DFT results

RuO2 in P42/mnm by SevenNet-l3i5 (machine-learned potential) → formation energy per atom -0.99 eV atom⁻¹; vs measured: formation enthalpy = -305.1 kJ/mol (298 K, Kubaschewski thermochemical tables)
orthorhombic PtAgNi$_2$Al$_4$ in Amm2, no. 38 by r2SCAN meta-GGA → formation energy per atom -0.58 eV atom⁻¹
orthorhombic SnH$_3$BrClF in Pnma, no. 62 by r2SCAN+D3(BJ) → formation energy per atom -0.39 eV atom⁻¹
Cr3Os in Pm-3n by HSE06 hybrid DFT (remark: doubtful: it includes the strain energy of another functional's geometry) → formation energy per atom 0.90 eV atom⁻¹
trigonal InAl$_3$SbAs$_3$ in P3m1, no. 156 by PET-MAD-S 1.6 (machine-learned potential) → formation energy per atom -0.44 eV atom⁻¹
tetragonal BaSrZn$_2$Cl$_8$ in I-4, no. 82 by r2SCAN meta-GGA → formation energy per atom -2.13 eV atom⁻¹
cubic CoNi$_5$S$_8$ in F-43m, no. 216 by HSE06 hybrid DFT (remark: doubtful: it includes the strain energy of another functional's geometry) → formation energy per atom -0.32 eV atom⁻¹
rhombohedral AgZnIn$_2$ in R-3m, no. 166 by r2SCAN meta-GGA → formation energy per atom 0.05 eV atom⁻¹
tetragonal Mg$_2$Hg$_3$S$_4$Se in I-4m2, no. 119 by PET-OMat-S (machine-learned potential) → formation energy per atom -0.60 eV atom⁻¹
monoclinic LaY$_3$Si$_4$ in Cm, no. 8, Cm-ordered, unlike-pair fraction 44% by PET-OMAD-S (machine-learned potential) → formation energy per atom -0.85 eV atom⁻¹
monoclinic Mg$_2$Ge$_3$ in C2/m, no. 12 by HSE06 hybrid DFT → formation energy per atom 0.08 eV atom⁻¹
orthorhombic B$_4$NAsSb$_2$ in Amm2, no. 38 by MACE-MPA-0 (machine-learned potential) → formation energy per atom 0.42 eV atom⁻¹
orthorhombic Sn$_2$Si$_3$ in Imma, no. 74 by MACE-MPA-0 (machine-learned potential) → formation energy per atom 0.15 eV atom⁻¹
KIn3I4 in Cmmm by DFT-LDA → formation energy per atom -0.91 eV atom⁻¹
tetragonal Ba$_2$Li$_2$STeF$_2$ in P4mm, no. 99 by r2SCAN+rVV10 → formation energy per atom -2.71 eV atom⁻¹
tetragonal CsLaSn$_2$O$_6$ in P4/mmm, no. 123 by vdW-DF (remark: doubtful: it includes the strain energy of another functional's geometry) → formation energy per atom -2.12 eV atom⁻¹